Task: estimate the GFN1-xTB (tight binding) result for Mo₃S₄Se₂ (Cm, #8) (+1.5% biaxial strain parallel to (001)) (remark: doubtful: it relaxed to a cell whose proportions differ from the given one's by over 8%).
Answer: hole mass (harmonic mean over directions) 1.148 m_e, energy relative to the unstrained cell 2.009 meV/atom and mean in-plane stress, positive in tension 1.113 GPa

Task: estimate the TM result for Ni₂GaS₃ (Cm, #8) (remark: doubtful: it includes the strain energy of another functional's geometry).
Answer: formation energy -0.5 eV per atom

Task: estimate the HISS result for NiTlSe (C2/m, #12).
Answer: density of states within about 0.2 eV of the Fermi level 0.115 states/eV per atom

Q: What does GGA-PBEsol give for EuLi₄P₃ (P4/mmm, #123)?
A: The lowest optical phonon at the zone centre (negative if imaginary) is 88.97 cm⁻¹.

Q: What does HSE06+D3 give for SnW₂O₈ (P3̄m1, #164)?
A: The theoretical smallest direct gap is 5.824 eV and the hole mass (harmonic mean over directions) is 2.550 m_e.

Q: What does HSE06 give for wolframite-type NiMoO4 (P2/c) (spins up-up-down)?
A: The theoretical band gap is 2.7 eV.
As measured, NiMoO4 (P2/c) has a band gap of 1.7 eV (polycrystal, 295 K, optical reflectance edge).

Task: estimate the r²SCAN result for VNb₂MoSi₄ (Pmmm, #47) (pressure: 12 GPa).
Answer: lattice constant a 3.335 Å, lattice constant b 4.395 Å, lattice constant c 7.511 Å, density 6.713 g/cm³, mean distance to the nearest neighbour 2.482 Å and mean distance from the Mo site to its 12 nearest neighbours 2.685 Å

Q: What does TPSS give for Cd₃Hg₂S₄Te (Imm2, #44) (remark: doubtful: the gap is so narrow that the bands may be crossed or inverted)?
A: The theoretical smallest direct gap is 0.093 eV.

Q: What does vdW-DF give for Mg₂CuAlTe₄ (I4̄2m, #121)?
A: The elastic Debye temperature is 204.6 K.

Q: What does r²SCAN+rVV10 give for HfTi₃MoS₁₀ (P3m1, #156)?
A: The density of states within about 0.4 eV of the Fermi level is 0.251 states/eV per atom.

Task: estimate the r²SCAN result for TaW₄TiN₆ (P6̄m2, #187).
Answer: density of states within about 0.4 eV of the Fermi level 0.401 states/eV per atom

Q: What does r²SCAN give for TiVNiSi3 (Amm2) (on the lattice of TiNbNiSi3)?
A: The theoretical band gap is 0.0 eV.

Q: What does GGA-PBEsol give for Sc4Au3Zn (P4/mmm) (remark: without LO-TO splitting)?
A: The highest zone-center phonon is 246 cm⁻¹.

Task: estimate the GAM result for Cd₅ZnS₄Te₂ (P3m1, #156).
Answer: formation energy -0.4 eV per atom

Q: What does r²SCAN give for Ni₃Pt₄Cu (P4/mmm, #123) (ε_[001] = +2%, uniaxial) (remark: doubtful)?
A: The volume is 13 Å³ per atom.

Q: What does HSE06 give for Zr3TaSn2 (P-3m1)?
A: The density of states within about 0.2 eV of the Fermi level is 0.383 states/eV per atom.

Q: What does HSE06 give for Al₂GeSe (I4̄2d, #122) (-2.4% biaxial strain parallel to (001))?
A: The electron effective mass is 0.33 electron masses.

Task: estimate the optPBE-vdW result for RuInF₆ (R3̄m, #166) (remark: not the ground state).
Answer: volume 16 Å³ per atom

Q: What does MACE-MPA-0 (machine-learned potential) give for InB₄PSb₄ (I4̄, #82)?
A: The volume is 19 Å³ per atom.

Task: estimate the r²SCAN result for Pb₃SnSe₃Te (Amm2, #38) (-2% biaxial strain parallel to (001)).
Answer: energy relative to the unstrained cell 7.681 meV/atom and mean in-plane stress, positive in tension -2.046 GPa

Task: estimate the rev-vdW-DF2 result for CS2 (R-3c).
Answer: volume 26 Å³ per atom

Task: estimate the PET-MAD-S 1.6 (machine-learned potential) result for TaSiC₂ (P3m1, #156).
Answer: formation energy -0.1 eV per atom

Task: estimate the PBEsol+DMFT result for WPd₂Au (R3̄m, #166).
Answer: largest lasting moment of a d shell in the paramagnet 0.041 μB, largest instantaneous moment of a d shell 0.744 μB and mass enhancement of the quasiparticles 1.035

Q: What does GGA-PBEsol give for Fe₄RhPd₃ (P4/mmm, #123)?
A: The formation energy is 0.0 eV per atom.

Q: What does PET-MAD-S 1.6 (machine-learned potential) give for LiAg3HfTe4 (P-43m)?
A: The lowest optical phonon at the zone centre (negative if imaginary) is 33.36 cm⁻¹.

Q: What does HSE03+SOC give for Sc3HfCd4 (P4/mmm) (on the lattice of Sc3HfZn4)?
A: The density of states within about 0.2 eV of the Fermi level is 0.653 states/eV per atom.

Task: estimate the vdW-DF-C09 result for CaScAl₆ (P4/mmm, #123).
Answer: density of states within about 0.2 eV of the Fermi level 0.352 states/eV per atom

Q: What does GW (G0W0@HSE06) give for Ti₃Pt₄Bi₄ (I4̄2m, #121) (-2% biaxial strain parallel to (100))?
A: The theoretical band gap is 0.7 eV.

Task: estimate the r²SCAN result for ZnS (P6₃mc, #186) (pressure: 5 GPa).
Answer: volume 18 Å³ per atom
Experiment gives ZnS (16-layer polytype, P63mc) at ambient pressure a volume of 19.78 Å³/atom (diffraction).

Task: estimate the GGA-PBEsol result for La₃NdTe₄Cl₄ (Pmm2, #25).
Answer: largest spin moment on one atom 3.017 μB and energy relative to the I4mm order 0.216 meV/atom

Q: What does mBEEF give for AlB2-type YSi₂?
A: The density of states within about 0.2 eV of the Fermi level is 0.531 states/eV per atom and the mean Fermi velocity is 7.373 10⁵ m/s.

Task: estimate the GGA-PBEsol result for NdPd₂Sn₂ (I4/mmm, #139) (remark: doubtful).
Answer: density of states within about 0.2 eV of the Fermi level 2.139 states/eV per atom and spin polarisation near the Fermi level 69.01 %